Computed values

formula	symmetry	system	theory	remark	result	experiment
ordered GeSe0.5Te0.5	Cm	neutral Te antisite on the Se site (site 2 of 3), 36-atom supercell, referenced to the pure elements	PET-OMAD-S (machine-learned potential)	-	defect formation enthalpy ΔH_f 0.31 eV	-
NbTaAgLiO6	C2	-	SevenNet-0 (machine-learned potential)	-	ΔE_f -2.22 eV atom⁻¹	-
GaCd2CuS4	I-42m	Ag replacing Cu, 1-in-5 replacement	PET-MAD-S 1.6 (machine-learned potential)	-	substitution energy 0.18 eV	-
VMnO4	Pmn21	(100) surface, 4.3 Å thick	DFT (PBE)	-	mean nearest-neighbour (NN) spacing 1.748 Å; separation of the film's two opposite outermost atomic planes 5.457 Å; minimum atomic pair distance r_min 1.594 Å	-
FeNi	C2/m	-	r2SCAN meta-GGA	-	net magnetic moment μ 1.72 μ_B/atom	Fe0.5Ni0.5 (alloy, Fm-3m): saturation moment per atom = 1.69 μB (experimental value quoted from Swartzendruber et al.)
SnPb2S2Se	Cm	-	DFT (PBE)	-	wavenumber of the lowest-lying optical phonon at the Brillouin zone centre (negative if imaginary) 41.47 cm⁻¹	-
Ni2Pd	P-3m1	(11-20) surface, 3.9 Å thick	PET-OMat-S (machine-learned potential)	-	surface energy γ 1.87 J m⁻²	-
GaIn5Se6	Cm	two-dimensional crystal, 1-layer	HSE06@PBE	doubtful	electron affinity 4.10 eV	-
trigonal Te	P3121	neutral Te vacancy, 27-atom cell, from the pure elements	r²SCAN+rVV10	doubtful: it includes the strain energy of another functional's geometry	defect formation enthalpy ΔH_f 0.64 eV	Te (P3121): vacancy formation energy = 0.8 eV (single crystal, approximate, from quenched-in acceptor concentration attributed to vacancies, quenching)
FeNi3	I4/mmm	(100) surface, 7.1 Å thick	DFT (PBE)	-	mean density of states in a window of roughly ±0.2 eV centred on E_F 1.181 states/eV per atom; spin polarisation of the electronic states near the Fermi level -66.16 %; largest on-site spin moment 3.032 μB	-
CoScSi	Pnma	(010) surface, 7.9 Å thick	DFT (PBEsol)	-	workfunction 4.20 eV	-
MoSSe	P63mc	two-dimensional crystal, 3 monolayers	PBE+D3(BJ)	doubtful: the gap is so narrow that the bands may be inverted	directionally averaged hole effective mass (harmonic mean) 1.098 mₑ	-
ZrLi2TeO6	R3	neutral He interstitial defect, supercell of 40 atoms	HSE06@PBE	-	calculated width of the largest electronic gap close to E_F 4.852 eV; calculated gap between the highest occupied and lowest unoccupied levels 4.852 eV	undoped ZrLi2TeO6 (R3): band gap = 4.06 eV
B27 TiSi	-	(100) surface, 16.3 Å thick	r2SCAN meta-GGA	-	workfunction 2.85 eV	-
corundum-type Ga2O3	-	neutral Ga vacancy defect, supercell of 40 atoms	BLYP+D3	-	total magnetic moment per cell 3 μB; largest on-site spin moment 0.406 μB	-
GeAsSe	Pnna	sheet, 1 layer	HSE06@PBE	-	calculated lowest direct bandgap 2.762 eV	-
Ge2SSe	Pmc21	sheet, 2 layers	rVV10	doubtful	ionisation energy 4.81 eV	Ge2SSe (alloy, Pnma): ionisation energy = 5.6 eV (XPS)
AlGa2P2Sb	-	(11-20) slab, ~8 Å thick, indexed on the ordered crystal's axes, outermost Sb replaced by Bi	DFT (PBE)	-	ionisation energy 4.63 eV	-
Ga5InN6	Cm	-	DFT (PBEsol)	-	calculated bandgap 1.19 eV	-
ordered AlP0.8As0.2	I-4	(100) surface, 8.8 Å thick	DFT (PBE)	-	ionisation energy 5.24 eV	-
Sb2Te3	R-3m	sheet, 3 layers	r²SCAN+rVV10	-	electron affinity 4.34 eV	-
CoVSi	Pnma	-	BLYP	-	mean density of states in a window of roughly ±0.4 eV centred on E_F 0.755 states/eV per atom	-
AlGa2As3	Cm	neutral As antisite on the Ga site, 30-atom supercell at -1% (001) epitaxial strain	DFT (PBEsol)	-	avg. 1NN radial relaxation around the defect (+ outward, − inward) 0.123 Å; maximum host-atom displacement 0.142 Å	-
Ta2C	-	(11-20) slab, with a thickness of about 8 Å	DFT (PBEsol)	-	unit cell dimension a 5.266 Å; b lattice parameter 5.361 Å; mean nearest-neighbour (NN) spacing 2.100 Å; distance between the outermost atomic planes 6.089 Å	-